Calculated properties

According to r2SCAN, AlGaAsSb in Pmc21 has a computed band gap Eg of 0.54 eV. According to HSE06, GaAlCu4S6 in Cm has a computed band gap Eg of 0.00 eV. At the HSE06 level, AlAuZr in F-43m ((001) biaxial strain, ε = +2%) shows a computed band gap Eg of 0.70 eV. At the PBEsol level, ordered In0.25Al0.75N in Pm (in the unit cell of GaAl3N4) shows a computed band gap Eg of 2.45 eV. At the optB88-vdW level, Al4Ir5RuMo2 in I4/mmm ([100] axis strained uniaxially by -1.6%) shows a computed band gap Eg of 0.00 eV. At the rSCAN level, Zn2CsBO3Cl2 in R32 shows a computed band gap Eg of 4.32 eV. At the LDA level, TaTiSi in I4/mmm shows a computed band gap Eg of 0.00 eV. At the HSE06 level, Sn2InNi3 in P6/mmm ((0001) biaxial strain, ε = -3%) shows a computed band gap Eg of 0.00 eV. According to HSEsol, Mo5TiSb2 in P-4m2 has a computed band gap Eg of 0.00 eV. According to WC, InYSe2 in R-3m has a computed band gap Eg of 0.37 eV. At the PBEsol+D3(BJ) level, AgSb3 in P4/mmm (on the lattice of AgIn3) shows a computed band gap Eg of 0.00 eV. According to HSE06, K2Te in P4/nmm has a computed band gap Eg of 2.57 eV. According to HSEsol, CsRbS2 in Imm2 has a computed band gap Eg of 2.75 eV. According to HSE06, La2Ge2S3OCl2 in Pm has a computed band gap Eg of 1.73 eV. According to PBEsol, CaCuCN in P4/nmm has a computed band gap Eg of 0.00 eV. According to r²SCAN+rVV10, ordered Sn0.25Ge0.75S in Pm ((001) plane strained biaxially by +2.4%, remaining dimensions unchanged) has a computed band gap Eg of 1.41 eV. Experiment gives Sn0.25Ge0.75S (Pnma) a band gap of 1.4 eV (nanostructure, diffuse reflectance). At the N12 level, SnNi2Au in P4/mmm shows a computed band gap Eg of 0.00 eV. At the HSE06+D3(BJ) level, 2Ha-TaSe2 ([1-100] axis strained uniaxially by -1.6%) shows a computed band gap Eg of 0.00 eV. Experiment gives unstrained TaSe2 (P63/mmc) a band gap of 0 eV (a metal, no gap). According to TASK, SnCd2Te2Se2 in P2 (external pressure of 6 GPa) has a computed band gap Eg of 0.83 eV. According to HSE06, ZnInGaSnN4 in Pm has a computed band gap Eg of 0.66 eV. At the HSE06 level, In3CoNi2 in Cmmm (in the unit cell of Ni2AuIn3) shows a computed band gap Eg of 0.00 eV. At the HSE06 level, Ni2PdRuGe2 in P4mm shows a computed band gap Eg of 0.00 eV. According to HISS+SOC, Sr2NI in P63/mmc (external pressure of 0.5 GPa) has a computed band gap Eg of 3.25 eV. At the HSE06 level, SnCaSc2O6 in R3 shows a computed band gap Eg of 5.34 eV. At the HSE06 level, GaPt2Mn in P4/mmm (remark: not the ground state) shows a computed band gap Eg of 0.00 eV. At the rVV10 level, ordered Al2Se1.5S1.5 in Cm shows a computed band gap Eg of 1.54 eV. At the HSE06 level, Pt2Zr3HfN2 in P3m1 shows a computed band gap Eg of 0.00 eV. According to WC, cubic perovskite HgCsCl3 has a computed band gap Eg of 0.00 eV. According to HSE06, AlIrTaLi in F-43m (external pressure of 8 GPa) has a computed band gap Eg of 1.03 eV. At the HSE06 level, TiNbMoAl5 in P4/mmm shows a computed band gap Eg of 0.00 eV. At the r²SCAN+D4 level, MgSr5Se4S2 in C2/m shows a computed band gap Eg of 2.82 eV. At the PBEsol level, TiGe2 in I4/mmm shows a computed band gap Eg of 0.00 eV. In the lab, TiGe2 (Fddd) shows a band gap of 0 eV (metallic, no gap).